Al3As2O12P in C2 / DFT-PBE / average volume per atom 14.3 Å³/atom
GeNi4O8Ti in F-43m, under biaxial strain of +1.5% in the (111) plane / PET-OMat-S (machine-learned potential) / average volume per atom 10.6 Å³/atom
In2PSb in P3m1, +1.5% uniaxial strain along [0001] / DFT-PBE / average volume per atom 31.6 Å³/atom
MgO3Zn2 in P3m1, P3m1 ordering, 33% unlike pairs / DFT-PBE / average volume per atom 12.3 Å³/atom
CoMgO2 in Cm, under biaxial strain of -0.5% in the (100) plane / rigid-ion Morse (force field) / average volume per atom 12.0 Å³/atom
Li2ZrN2 in P-3m1 / SevenNet-l3i5+D3(BJ) (machine-learned potential) / average volume per atom 10.0 Å³/atom
Si2C3 in R3m, at 3 GPa / rev-vdW-DF2 / average volume per atom 9.6 Å³/atom
Cs2CuI6In in Fm-3m / MACE-MPA-0+D3(BJ) (machine-learned potential) / average volume per atom 39.0 Å³/atom
Na2O3Si in Cmc2_1, under biaxial strain of -2.4% in the (010) plane / DFT-PBEsol / average volume per atom 12.5 Å³/atom; vs measured: unstrained Na2O3Si (Cmc21): volume 12.58 Å³/atom (diffraction)
Al5InP6 in Cm / GFN1-xTB (tight binding) / average volume per atom 22.3 Å³/atom
CoRu in P4/mmm / PET-OMat-S (machine-learned potential) / average volume per atom 12.2 Å³/atom
C7GeSi6 in I-4m2 / DFT-PBE / average volume per atom 10.7 Å³/atom
Hf2Ni2Si3Ta in Cm, under biaxial strain of -1.6% in the (001) plane / DFT-PBEsol / average volume per atom 14.1 Å³/atom
Ge2O6TiZr in Fm-3m / SevenNet-0 (machine-learned potential) / average volume per atom 12.9 Å³/atom
ordered Ge0.25Sn0.75C in Pmm2 / r2SCAN+rVV10 / average volume per atom 15.6 Å³/atom
Al2BiSb in R3m / DFT-PBE / average volume per atom 31.8 Å³/atom
cubic AlLaO3 / SCAN / average volume per atom 10.8 Å³/atom; vs measured: volume 11.08 Å³/atom (diffraction)
CoCu5Sn2 in Pmm2, pressure: 5 GPa / DFT-r2SCAN / average volume per atom 13.2 Å³/atom
BiMn2ScO6 in R3, -1.6% biaxial strain in the (0001) plane / DFT-PBE / average volume per atom 11.8 Å³/atom
Ca3CdIn3Pb in R-3m / DFT-PBEsol / average volume per atom 27.5 Å³/atom
C7NbSi6 in R3m, under biaxial strain of +1% in the (0001) plane / DFT-PBE / average volume per atom 11.2 Å³/atom
VTaC2 in I41/amd, +1% uniaxial strain along [100] / DFT-PBEsol / average volume per atom 10.1 Å³/atom
ZrSnGeSi3N8 in R3m, -1.2% uniaxial strain along [0001] / DFT-PBEsol / average volume per atom 10.2 Å³/atom
β-MgCl2 in P-3m1 / DFT (LDA) / average volume per atom 20.8 Å³/atom; vs measured: volume 22.68 Å³/atom (diffraction)